When monoclinic Ag₂Sb₂MnS₆ (C2/m) is calculated with MS0 (remark: doubtful: it includes the strain energy of another functional's geometry), the ΔHf is -0.24 eV/atom.
We ran PBEsol on orthorhombic Bi₂SbS₄ (Imma) (+2% uniaxial strain along [100]) and found that its cell volume per atom is 25.8 Å³/atom.
We ran BLYP on ilmenite-type ZnSnO₃ and found that its cell volume per atom is 12.5 Å³/atom.
When monoclinic BaCuCrF₆ (C2) is calculated with PBEsol, the computed E_gap is 0.69 eV.
When tetragonal Y₂Pd₁₂BiAs (I4/mmm) is calculated with SevenNet-0 (machine-learned potential), the lowest optical phonon frequency at Γ (imaginary shown as negative) is -48.33 1/cm.
When rhombohedral AgIn₂F₇ (R3̄m) is calculated with vdW-DF-cx (remark: doubtful: the gap is so narrow that the bands may be inverted), the directionally averaged hole effective mass (harmonic mean) is 5.059 m_e.
In the lab, VPt3 (Pm-3m) shows a volume of 14.49 Å³/atom (diffraction). When VPt3 (Pmmn) is calculated with r2SCAN, the cell volume per atom is 14.6 Å³/atom.
When triclinic Y₂Au₂ZnHg₂ (P1) is calculated with HSE06 (remark: doubtful: a label or description may not fit the structure that was computed), the DOS within ~0.4 eV of EF is 0.396 states/eV per atom.
We ran r2SCAN+rVV10 on orthorhombic Ge₂Si₃C₇ (Amm2) (at 1 GPa) and found that its cell volume per atom is 13.2 Å³/atom.
We ran r2SCAN-L on orthorhombic Ag₃AlS₄ (Fmm2) and found that its DOS within ~0.4 eV of EF is 0.640 states/eV per atom.
We ran r2SCAN on tetragonal Hf₄ZrRh (P4/mmm) (+1% uniaxial strain along [001]) and found that its a is 3.211 Å, its cell length c is 12.05 Å, its mass density is 12.13 g/cm³, its average nearest-neighbor distance is 2.964 Å, its smallest first-neighbour distance of rhodium is 2.807 Å and its maximum first-shell bond length around rhodium is 2.807 Å.
When rhombohedral Li₇TaO₆ (R3) (+4.5% shear strain between [11-20] and [1-100]) is calculated with r2SCAN, the directionally averaged hole effective mass (harmonic mean) is 1.226 m_e, the E_strain is 3.254 meV atom⁻¹ and the shear stress τ is 2.503 GPa.
We ran rVV10 on L12 Ni3Ge (Pm-3m) and found that its computed E_gap is 0.00 eV.
We ran OFR2 on orthorhombic C₃Si (Imm2) and found that its cell volume per atom is 9.2 Å³/atom.
In the lab, unstrained SnO2 (P42/mnm) shows an electron mass of 0.3 m_e (density-of-states). We ran PBEsol on rutile SnO₂ (-1.5% biaxial strain in the (100) plane) and found that its electron effective mass is 0.20 m_e.
When tetragonal TiNi₄Al₅ (P4/mmm) (+1% biaxial strain in the (001) plane) is calculated with r2SCAN, the (001) out-of-plane strain is -1.045 %.